| Crystal | Space group | Case | Method | Remark | Result | experimental value |
|---|---|---|---|---|---|---|
| MoP | P63/mmc | - | rev-vdW-DF2 | - | DOS at E_F 0.453 states/eV per atom; average band velocity magnitude at E_F 5.780 10⁵ m/s | - |
| NiNb7Si8 | Pm | - | MACE-MPA-0 (machine-learned potential) | without LO-TO splitting | ω_max(Γ) 406 cm⁻¹ | - |
| HfSiC2 | P63mc | - | MACE-MPA-0 (machine-learned potential) | doubtful: it relaxed to a cell whose proportions differ from the given one's by over 8% | lowest zone-center optical phonon frequency (negative if imaginary) 57.84 cm⁻¹ | - |
| ordered In0.6Ga0.2Al0.2P | R3m | - | LDA | - | formation energy per atom -0.3 eV atom⁻¹ | - |
| Au5Rb | P6/mmm | sheared by +1.8% between the [1-100] and [11-20] axes | LDA | - | theoretical energy gap 0.0 eV | - |
| ZrSi5N8 | Pm | under biaxial strain of +3% in the (010) plane, other dimensions fixed | GGA-PBE | - | mean nearest-neighbor separation 1.794 angstrom; minimum distance from Si to its nearest neighbors 1.729 angstrom; maximum first-shell Si–neighbour separation r_max 1.894 angstrom | - |
| VScLa2O6 | P4/mmm | using the La2ScAlO6 cell parameters | GGA-PBE | - | magnetic moment 0.2 Bohr magnetons per atom | - |
| Al2NP | R3m | - | PBE+D3(BJ) | - | single-crystal elastic constant C44 52.36 GPa | - |
| ordered Sc0.5In0.5N | R-3m | - | HSE06+SOC | - | theoretical energy gap 3.1 eV | - |
| LaScGaN3 | P3m1 | - | PW91 | doubtful: it includes the strain energy of another functional's geometry | formation energy per atom -1.2 eV atom⁻¹ | - |
| Ni7Pd | Pmmm | biaxially strained by +0.75% in the (001) plane | SevenNet-0 (machine-learned potential) | - | volume per atom 11 Å³ per atom | - |
| Li2Ga5 | P4/mbm | - | GGA-PBEsol | - | formation energy per atom -0.2 eV atom⁻¹ | - |
| MnRb2CsF7 | P4/mbm | - | PBE+U | - | formation energy per atom -2.9 eV atom⁻¹ | - |
| MnRuBa2O6 | C2/m | - | PBE+U | - | magnetic moment 0.2 Bohr magnetons per atom | - |
| TiO2 | P63/mmc | - | LDA | - | effective mass of electrons 0.94 mₑ | TiO2 (anatase, I41/amd): electron mass 1 m_e (smallest effective mass, slightly oxygen-deficient) |
| 10H-ZnS | P63mc | uniaxial strain ε = +4.5% along [0001] | GGA-PBE | - | unit-cell edge length a 3.813 angstrom; unit cell dimension c 32.86 angstrom; crystal density 3.911 g/cm³; mean nearest-neighbor separation 2.367 angstrom; minimum distance from S to its nearest neighbors 2.366 angstrom; maximum first-shell S–neighbour separation r_max 2.420 angstrom | unstrained ZnS (wurtzite 10H, P63mc): a = 3.824, c = 31.2 Å; unstrained ZnS (wurtzite, P63mc): density 4 g/cm³ |
| ordered Si0.5Ge0.5 | R-3m | - | GGA-PBEsol | - | lowest zone-center optical phonon frequency (negative if imaginary) 72.95 cm⁻¹ | - |
| NaLiGa2Se4 | C2221 | - | GGA-PBEsol | - | effective mass of electrons 0.24 mₑ | - |
| VTi2WO8 | Pmmm | - | SevenNet-0 (machine-learned potential) | doubtful: it relaxed to a cell whose proportions differ from the given one's by over 8%; without LO-TO splitting | ω_max(Γ) 745 cm⁻¹ | - |
| MoTiLi2O6 | R-3 | using the Li2ZrMoO6 cell parameters | LDA | - | theoretical minimum direct energy gap 1.637 eV | - |
| ordered PbS0.5Se0.5 | - | two-dimensional crystal | GGA-PBE | doubtful | conduction band minimum below the vacuum level 3.0 eV | - |
| Ni2Ag3 | P-3m1 | - | GGA-PBE | doubtful | DOS within ~0.2 eV of E_F 0.945 states/eV per atom; spin polarisation of the electronic states near the Fermi level -32.18 % | - |
| TiPbO3 | Amm2 | - | PBEsol+U | - | volume per atom 12 Å³ per atom | TiPbO3 (P4mm): volume 12.66 Å³/atom (90 K, diffraction) |
| Mo6CoSe8 | R-3 | - | GGA-PBE | - | formation energy per atom -0.4 eV atom⁻¹ | - |